Calculated properties

| compound | space group | method | result | experiment |
|---|---|---|---|---|
| AuPd$_3$As$_8$ | R-3, no. 148 | DFT (r2SCAN) | reflectance (λ = 450 nm) 58 %; reflectance (λ = 550 nm) 60 %; reflectance (λ = 633 nm) 58 %; reflectance (λ = 650 nm) 58 % | - |
| alpha-CoI2 | P-3m1 | r2SCAN+U+rVV10 | Co 3d orbital occupancy per atom 7.3; centre of gravity of the occupied Co 3d states with respect to the top of the valence band -3.91 eV; I 5p orbital occupancy per atom 5.4; centre of gravity of the occupied I 5p states with respect to the top of the valence band -1.98 eV | - |
| AcPd4H6 | P1 | DFT (r2SCAN) | reflectance (λ = 450 nm) 32 %; reflectance (λ = 550 nm) 36 %; reflectance (λ = 633 nm) 38 %; reflectance (λ = 650 nm) 38 % | - |
| Pd$_{12}$HfY$_3$ | P4/mmm, no. 123 | DFT (r2SCAN) | Hf–Pd nearest-neighbor distance 2.79 Å; NN Pd–Pd separation 2.79 Å; Y–Pd nearest-neighbor distance 2.87 Å | - |
| WNiYbNaO$_6$ | P2$_1$, no. 4 | r2SCAN+U | magnitude of the spin contribution to the ytterbium magnetic moment in the presence of SOC 0.86 μB; magnitude of the spin contribution to the nickel magnetic moment in the presence of SOC 1.70 μB | - |
| LuBaHO$_2$ | P3$_2$21, no. 154 | r2SCAN shifted to the HSE06 gap | direct optical absorption onset E$_{onset}$ at 1 μm⁻¹ 5.40 eV; calculated offset of the absorption onset above the band gap 0.15 eV; direct optical absorption onset E$_{onset}$ at 10 μm⁻¹ 5.41 eV; 589 nm absorption coefficient due to k-conserving transitions 0.00 per μm; ideal PCE at 0.5 μm absorber thickness (direct transitions only) 0.0 % | - |
| Ba2(OH)2ICl | P3m1 | DFT (r2SCAN) | average net Bader charge per Ba atom 1.60 e; average net Bader charge per O atom -1.35 e; average net Bader charge per H atom 0.54 e; average net Bader charge per I atom -0.76 e; average net Bader charge per Cl atom -0.83 e | - |
| K5SnSb3 | P21/c | r2SCAN+rVV10 | volume 38 Å³/atom | volume = 37.59 Å³/atom (diffraction) |